DFT results

compound	symmetry	system	experimental value	method	remark	highest phonon wavenumber at q = 0 (without LO–TO splitting) [1/cm]
Ga3BN2P2	P-4m2	-	-	r²SCAN	without LO-TO splitting	719
Heusler Co₂MnSn	-	-	-	HSE12s	doubtful; without LO-TO splitting	206
ordered Zn₀.₅Mg₀.₅Se₀.₂₅Te₀.₇₅	R3m, rhombohedral	at the lattice parameters of Cd₂Mg₂SeTe₃	-	GGA-PBEsol	without LO-TO splitting	252
NSe	C2/c, monoclinic	0.5 GPa	-	r2SCAN+D3(BJ)	without LO-TO splitting	814
Al5NP3As	R3m	-	-	MACE-MPA-0 (machine-learned potential)	without LO-TO splitting	669
TiSTe	C2/m	-	-	LDA	without LO-TO splitting	367
Rb₂InSbTe₄	P2/m, monoclinic	-	-	GGA-PBEsol	without LO-TO splitting	158
Mg3Zn2O5	C2/m	+0.75% biaxial strain in the (010) plane	-	rigid-ion Morse (force field)	without LO-TO splitting	655
ordered Ba₀.₂₅Ca₀.₇₅Te	Cmmm, orthorhombic	-	-	SevenNet-l3i5+D3(BJ) (machine-learned potential)	without LO-TO splitting	195
sodium gold oxide (NaAuO₂)	C2/m, monoclinic	-	-	GGA-PBEsol	without LO-TO splitting	580
orthorhombic FeS₂	-	(001)-plane biaxial strain: +0.75%	unstrained FeS2 (Pnnm): highest zone-centre phonon 455 cm⁻¹ (Raman scattering)	r²SCAN	without LO-TO splitting	447
Sr2Ag2SeTeF2	P4mm	-	-	HSE	without LO-TO splitting	268